Calculated properties

crystal; symmetry; method; spin moment of Ir [μB]; experimental value
alpha-Li2IrO3; C2/m; r²SCAN+D4; 0.00; ordered moment 0.4 μB (for Ir, 5.9 K, neutron powder diffraction)